Computed values

## ZnAg2SiO4 (I-42m)
r2SCAN results
calculated band gap: 0.9 eV

## ZnPdSb2 (P-3m1)
r2SCAN results
resistivity from phonons at 300 K (in the basal plane): 18.73 μΩ cm
resistivity from phonons at 300 K (along c): 26.80 μΩ cm
electron-phonon coupling constant λ: 0.561
electrons' mean free path at 300 K: 7.469 nm

## ZrGe2O6 (P-31m)
SevenNet-l3i5 (machine-learned potential) results
volume: 11 Å³/atom

## In2Al2N2PAs (Pmm2)
r2SCAN results
longest distance from Al to its first shell of neighbours: 1.980 Å

## InLu2Ge (Amm2)
AM05 results
volume: 23 Å³/atom

## In4SbBi3 (P-43m)
SG4 results
lowest optical phonon at the zone centre (negative if imaginary): 14.78 cm⁻¹

## AuPO4 (I-4)
PBEsol results
remark: doubtful: two programs disagree under PBEsol
hole mass (harmonic mean over directions): 3.217 m_e

## CuAgCdSiSe2Te2 (P1)
HSE06 results
calculated band gap: 1.3 eV

## Al2GaIn3P6 (Pmm2)
PET-OMAD-S (machine-learned potential) results
shear modulus (Hill average): 34.02 GPa
Young's modulus (Hill average): 88.26 GPa
Poisson's ratio (Hill average): 0.297
Vickers hardness (empirical estimate): 5.136 GPa
longitudinal speed of sound in a polycrystal: 5.443 km/s
transverse speed of sound in a polycrystal: 2.923 km/s

## tungsten ditelluride (P-6m2)
HSE06 results
calculated band gap: 1.3 eV
expt.: WTe2 (Pmn21): band gap 0.07 eV (nanostructure, 1 layer, micro-focus laser ARPES at 30-40 K)

## CdCa4Ba (P4/mmm)
PBEsol results
lowest optical phonon at the zone centre (negative if imaginary): 37.81 cm⁻¹

## CdRh5 (P4/mmm), -1.2% uniaxial strain along [110]
r2SCAN results
remark: without LO-TO splitting
highest zone-center phonon: 234 cm-1